DFT results

TiMo3Al8 (Pm) by PET-MAD-S 1.6 (machine-learned potential) (remark: without LO-TO splitting) → maximum zone-center phonon frequency (no LO-TO splitting) 408 cm⁻¹
Hf₂VS₂Se₄ (Cm, monoclinic) by r2SCAN+D3(BJ) → net magnetic moment μ 0.13 μB per atom
C14H24N2NiO15P4 (C2/c) by M08-SO → maximum site-projected spin moment 1.736 μB
Ti₅Rh₃ (Im3̄m, cubic) by PET-OMat-S (machine-learned potential) → longitudinal acoustic velocity (polycrystalline average) 5.456 km s⁻¹, polycrystalline shear wave velocity 2.489 km s⁻¹, θD from elastic constants 337.2 K
Ir7Ni2 (P-31m) by DFT (r2SCAN) → volume 13.5 A^3/atom
CsLiTeSe (P3m1) by sX-LDA → volume 33.6 A^3/atom
Sc₄TiMnPt₆ (P3̄m1, trigonal) by PET-OMat-S (machine-learned potential) (remark: without LO-TO splitting) → maximum zone-center phonon frequency (no LO-TO splitting) 323 cm⁻¹
L12 TiPd₃, -1% (111) biaxial strain by MACE-MPA-0 (machine-learned potential) → volume 14.9 A^3/atom [experiment: unstrained TiPd3 (Pm-3m): volume 13.94 Å³/atom (diffraction)]
Au₆Cd (R3̄, rhombohedral), constrained to the Au₆Ga lattice by HISS → D(E) averaged from about 0.2 eV below to about 0.2 eV above EF 0.219 states/eV per atom
HgSiSe (P3m1, trigonal), pressurized to 1 GPa by hybrid DFT (HSE06) → calculated band gap 0.00 eV
Ge2TiSiO8 (Pmmm) by DFT (LDA) → calculated lowest direct bandgap 1.169 eV
C₁₀H₁₈ (P2₁/c, monoclinic), pressurized to 1 GPa by r2SCAN+D3(BJ) → calculated lowest direct bandgap 6.795 eV